| Compound | Symmetry | System | Theory | Result | experiment |
|---|---|---|---|---|---|
| CuSc27N26 | Fm-3m | no spin | r2SCAN meta-GGA | formation energy -2.1 eV/atom | - |
| tetragonal Zr<sub>4</sub>CN (100) | I4<sub>1</sub>md | - | r2SCAN meta-GGA | work function 3.3 eV | - |
| cubic NiIr<sub>3</sub>Zn<sub>4</sub> | Im-3m | - | r2SCAN meta-GGA | shear modulus 90 GPa; Young's modulus 236 GPa | - |
| trigonal KIrSeS | P-3m1 | - | r2SCAN meta-GGA | density 6.54 g/cm³; energy above competing phases 17 meV/atom; cohesive energy 4.17 eV/atom | - |
| triclinic C<sub>8</sub>P<sub>4</sub>N<sub>12</sub>S<sub>8</sub> | P-1 | - | r2SCAN+rVV10 | volume 18 Å³/atom | volume 19.72 Å³/atom (diffraction) |
| monoclinic Ti<sub>29</sub>S<sub>30</sub> | Cm | - | DFT (PBEsol) | shear modulus 107 GPa; Young's modulus 258 GPa | - |
| monoclinic Ga<sub>2</sub>AlRhO<sub>6</sub> (100) | P2<sub>1</sub>/m | - | r2SCAN meta-GGA | surface energy 0.9 J/m2 | - |
| C15 ZrZn<sub>2</sub> (111) | - | - | RPBE | adsorption energy of Cl by RPBE -1.95 eV; adsorption energy of OH by RPBE -1.42 eV; adsorption energy of Cl less that of OH by RPBE -0.53 eV | - |
| hexagonal La<sub>3</sub>ReO<sub>6</sub>Cl<sub>3</sub> | P6<sub>3</sub>/m | - | r2SCAN+rVV10 | density 6.45 g/cm³; energy above competing phases -38 meV/atom; cohesive energy 6.28 eV/atom | - |
| hexagonal lithium fluoride | P6<sub>3</sub>/mmc | - | r2SCAN meta-GGA | volume 8 Å³/atom | LiF (Fm-3m): volume 8.17 Å³/atom (diffraction) |
| tetragonal ordered Hf<sub>0.4</sub>Zr<sub>0.2</sub>Ti<sub>0.4</sub>OsIrAl | P4mm | - | r2SCAN meta-GGA | density 14.49 g/cm³; energy above competing phases 79 meV/atom; cohesive energy 6.94 eV/atom; states at Fermi level 0.22 per eV per atom | - |
| triclinic TlCrGeSeS<sub>3</sub> | P-1 | - | HSE06 hybrid DFT | computed least direct gap 1.69 eV; computed band gap with spin-orbit coupling 1.65 eV | - |